With PET-OMat-S (machine-learned potential), we obtain for trigonal Au$_2$Ag$_2$In [No. 156] a VRH shear modulus G of 13.46 GPa, a Young's modulus E in the Hill approximation of 38.25 GPa, an elastic modulus C$_{11}$ of 83.06 GPa, an elastic modulus C$_{12}$ of 70.16 GPa, an elastic modulus C$_{13}$ of 80.92 GPa and an elastic modulus C$_{33}$ of 133.4 GPa.
With MACE-MPA-0 (machine-learned potential), we obtain for rhombohedral perovskite potassium niobium oxide (under an applied pressure of 2 GPa) a VRH shear modulus G of 35.86 GPa, a Young's modulus E in the Hill approximation of 97.02 GPa, an elastic modulus C$_{11}$ of 196.6 GPa, an elastic modulus C$_{12}$ of 78.97 GPa, an elastic modulus C$_{13}$ of 57.82 GPa and an elastic modulus C$_{33}$ of 205.1 GPa.
Calculations on monoclinic ScGaAl$_2$N$_4$ [No. 10] with PET-MAD-S 1.6 (machine-learned potential) yield a VRH shear modulus G of 175.3 GPa and a Young's modulus E in the Hill approximation of 424.0 GPa.
Calculations on rhombohedral yttrium monoaluminate (YAlO$_3$) [No. 155] with MACE-MPA-0 (machine-learned potential) yield a VRH shear modulus G of 75.20 GPa, a Young's modulus E in the Hill approximation of 197.1 GPa, an elastic modulus C$_{11}$ of 305.6 GPa, an elastic modulus C$_{12}$ of 140.6 GPa, an elastic modulus C$_{13}$ of 114.1 GPa and an elastic modulus C$_{33}$ of 234.0 GPa.
With PET-OMAD-S (machine-learned potential), we obtain for rhombohedral Al$_7$As$_6$Sb [No. 160] a VRH shear modulus G of 34.26 GPa, a Young's modulus E in the Hill approximation of 87.12 GPa, an elastic modulus C$_{11}$ of 113.7 GPa, an elastic modulus C$_{12}$ of 40.45 GPa, an elastic modulus C$_{13}$ of 34.15 GPa and an elastic modulus C$_{33}$ of 126.8 GPa.
Calculations on Al2SbAs [P3m1] with DFT (PBE) yield a VRH shear modulus G of 32.35 GPa, a Young's modulus E in the Hill approximation of 81.47 GPa, an elastic modulus C$_{11}$ of 103.0 GPa, an elastic modulus C$_{12}$ of 36.71 GPa and an elastic modulus C$_{13}$ of 26.82 GPa.
With MACE-MPA-0 (machine-learned potential), we obtain for CuCoS2 [R-3m] a VRH shear modulus G of 34.02 GPa, a Young's modulus E in the Hill approximation of 89.52 GPa, an elastic modulus C$_{11}$ of 101.7 GPa, an elastic modulus C$_{12}$ of 38.09 GPa, an elastic modulus C$_{13}$ of 61.32 GPa and an elastic modulus C$_{33}$ of 306.2 GPa.
Calculations on tetragonal CaAl$_2$ZrO$_6$ [No. 123] with MACE-MPA-0 (machine-learned potential) yield a VRH shear modulus G of 128.6 GPa, a Young's modulus E in the Hill approximation of 314.5 GPa, an elastic modulus C$_{11}$ of 344.4 GPa, an elastic modulus C$_{12}$ of 117.4 GPa, an elastic modulus C$_{13}$ of 104.6 GPa and an elastic modulus C$_{33}$ of 357.4 GPa.
With PBE+D3(BJ), we obtain for rock-salt zinc(II) oxide a VRH shear modulus G of 68.08 GPa, a Young's modulus E in the Hill approximation of 180.9 GPa, an E − E$_{ZB}$ of 96.31 meV atom⁻¹, a transverse sound velocity v$_t$ of the polycrystalline aggregate of 3.167 km/s and a Debye temperature Θ$_D$ from the average sound velocity of 491.4 K. As measured, ZnO (P63mc) has a transverse speed of sound of 2835 m/s (ceramic, microwave sintered, extrapolated to zero porosity, ultrasonic velocity). As measured, ZnO (wurtzite, P63mc) has a Young's modulus of 124 GPa and a Debye temperature of 416 K (calorimetric, low-temperature limit). As measured, ZnO (zincite, P63mc) has a shear modulus of 44.2 GPa (polycrystal, 298 K, 99% dense, ultrasonic interferometry).
With BKS (force field), we obtain for low quartz (silicon dioxide) a VRH shear modulus G of 41.34 GPa, a Young's modulus E in the Hill approximation of 92.68 GPa, an energy per atom referenced to the P3121 structure of 0.00 meV atom⁻¹, a ν$_{VRH}$ of 0.121, a polycrystalline longitudinal sound velocity of 6.056 km/s and a transverse sound velocity v$_t$ of the polycrystalline aggregate of 3.976 km/s. When it is measured, the shear modulus is 44.1 GPa (single crystal, Hill average of measured single-crystal constants), the Young's modulus is 76 GPa (quartz, single crystal, whisker, along whisker axis), the Poisson's ratio is 0.08 (quartz, isotropic mean value for mineral), the longitudinal speed of sound is 5900 m/s, or 5.9 km/s (quartz) and the transverse speed of sound is 4.09 km/s (295 K, Voigt-Reuss-Hill average of measured elastic constants).
Calculations on tetragonal BaHfO$_2$S [No. 123] (under an applied pressure of 3 GPa) with DFT (PBE) yield a VRH shear modulus G of 74.94 GPa, a Young's modulus E in the Hill approximation of 188.0 GPa, an elastic modulus C$_{11}$ of 284.2 GPa, an elastic modulus C$_{12}$ of 120.8 GPa and an elastic modulus C$_{13}$ of 39.73 GPa.
Calculations on cubic V$_3$Sb$_7$ [No. 229] with SevenNet-0 (machine-learned potential) yield a VRH shear modulus G of 19.66 GPa, a Young's modulus E in the Hill approximation of 53.97 GPa, an elastic modulus C$_{11}$ of 96.06 GPa, an elastic modulus C$_{12}$ of 57.91 GPa, an elastic modulus C$_{44}$ of 20.06 GPa and a ν$_{VRH}$ of 0.373.
With SevenNet-0 (machine-learned potential), we obtain for HfNbO4 [P21/c] a VRH shear modulus G of 61.51 GPa, a Young's modulus E in the Hill approximation of 167.7 GPa, an energy per atom referenced to the R-3m structure of -76.49 meV atom⁻¹, a ν$_{VRH}$ of 0.363, a polycrystalline longitudinal sound velocity of 6.216 km/s and a transverse sound velocity v$_t$ of the polycrystalline aggregate of 2.884 km/s.
With PET-OMAD-S (machine-learned potential), we obtain for ScGa2AlN4 [Pm] a VRH shear modulus G of 77.57 GPa and a Young's modulus E in the Hill approximation of 202.2 GPa.
Calculations on rhombohedral Li$_2$TaSbO$_6$ [No. 146] with MACE-MPA-0 (machine-learned potential) yield a VRH shear modulus G of 92.89 GPa, a Young's modulus E in the Hill approximation of 222.7 GPa, an elastic modulus C$_{11}$ of 227.5 GPa, an elastic modulus C$_{12}$ of 39.40 GPa, an elastic modulus C$_{13}$ of 83.06 GPa and an elastic modulus C$_{33}$ of 253.6 GPa.
Calculations on tetragonal EuPd$_2$Ge$_2$ [No. 129] with PET-OMat-S (machine-learned potential) yield a VRH shear modulus G of 23.53 GPa, a Young's modulus E in the Hill approximation of 64.91 GPa, an elastic modulus C$_{11}$ of 118.2 GPa, an elastic modulus C$_{12}$ of 56.48 GPa, an elastic modulus C$_{13}$ of 88.23 GPa and an elastic modulus C$_{33}$ of 127.0 GPa.